First-principles data

- C3Cl6 (space group Cm, #8): HSE06 calculated smallest direct gap 5.38 eV
- GaPO4 (space group I-4): HSE06 calculated smallest direct gap 7.10 eV; vs measured: GaPO4 (P3121): band gap 7.1 eV
- LiVF3 (space group P-31c, #163): r2SCAN+rVV10 calculated smallest direct gap 3.03 eV
- As4S5 (space group P2_1/m, #11): r2SCAN+D4 calculated smallest direct gap 2.27 eV
- Li4SnS4 (space group P-42_1c, #114): PBEsol calculated smallest direct gap 2.21 eV; vs measured: Li4SnS4 (orthorhombic, Pnma): band gap 3.54 eV
- SrSnSe2 (space group Pmm2, #25): r2SCAN+rVV10 calculated smallest direct gap 0.41 eV
- Cs2GeI2Br4 (space group I4/mmm, #139): HSEsol calculated smallest direct gap 0.41 eV, crystal density 4.59 g/cm³, decomposition energy (negative if stable) 17 meV/atom
- MgBr2 (space group P-3m1, #164): HSE06 calculated smallest direct gap 5.58 eV; vs measured: band gap 8.2 eV
- KPrS2 (space group R-3m): HSEsol (remark: 4f levels left out) calculated smallest direct gap 3.51 eV
- Sc2InCl2F5 (space group Amm2, #38): r2SCAN+rVV10 calculated smallest direct gap 2.76 eV
- Si9P4H18 (space group R3): r2SCAN calculated smallest direct gap 4.37 eV
- chalcopyrite LiGaSe2: HSE06 calculated smallest direct gap 3.24 eV; vs measured: band gap 3.4 eV (powder, optical band gap)
- Na3Cu2FeO6 (space group C2/m, #12): r2SCAN+U calculated smallest direct gap 1.28 eV
- Ga2S3 (space group P6122): HSEsol calculated smallest direct gap 3.07 eV, crystal density 3.68 g/cm³; vs measured: Ga2S3 (Cc): band gap 3.4 eV, density 3.65 g/cm³ (298 K)
- GeO2 (space group Pnnm, #58): HSE06 calculated smallest direct gap 4.61 eV; vs measured: GeO2 (rutile, P42/mnm): band gap 4.68 eV
- Cs4CaCdSe4 (space group I222, #23): HSE06 calculated smallest direct gap 3.31 eV
- α-Zr2N2S: HSE06 calculated smallest direct gap 2.60 eV
- Li2MnOS (space group I2_12_12_1, #24): HSE06 calculated smallest direct gap 3.15 eV
- LiB3O5 (space group P1): r2SCAN+D4 calculated smallest direct gap 7.45 eV; vs measured: LiB3O5 (Pna21): optical gap 8.0 eV (single crystal, absorption edge at 155 nm)
- Ra2AcSbO6 (space group R-3, #148): r2SCANh calculated smallest direct gap 5.22 eV, crystal density 8.66 g/cm³
- AlSeI (space group Pca2_1, #29): HSE06+D3 calculated smallest direct gap 3.92 eV, crystal density 4.13 g/cm³, decomposition energy (negative if stable) 2 meV/atom; vs measured: AlSeI (monoclinic, P21/m): density 3.3 g/cm³
- CsNa2VO4 (space group I-42m): HSE06 calculated smallest direct gap 5.39 eV
- NaLiO (space group I4/mmm, #139): r2SCANh calculated smallest direct gap 3.16 eV, crystal density 1.71 g/cm³, decomposition energy (negative if stable) 135 meV/atom
- RaSr2Bi2 (space group Pnma, #62): HSE06 calculated smallest direct gap 0.47 eV
- NaLiY2O4 (space group Pmma, #51): r2SCAN calculated smallest direct gap 5.04 eV
- P21/c clinopyroxene LiScSi2O6: r2SCAN calculated smallest direct gap 5.75 eV
- cerussite (PbCO3) (space group Pnma, #62): HSE06 calculated smallest direct gap 4.72 eV; vs measured: band gap 4.4 eV
- BiMnS2Cl (space group Pnma, #62): r2SCAN calculated smallest direct gap 2.18 eV
- LiInBr2 (space group I4/mcm, #140): HSE06 calculated smallest direct gap 1.21 eV
- Li2SiN2 (space group P2_12_12_1, #19): HSE06 calculated smallest direct gap 4.94 eV
- CaMg2As2 (space group P-3m1): HSE06 calculated smallest direct gap 2.42 eV
- K4NbS2F3 (space group R3m): HSE06+D3 calculated smallest direct gap 1.47 eV, crystal density 3.41 g/cm³, decomposition energy (negative if stable) 27 meV/atom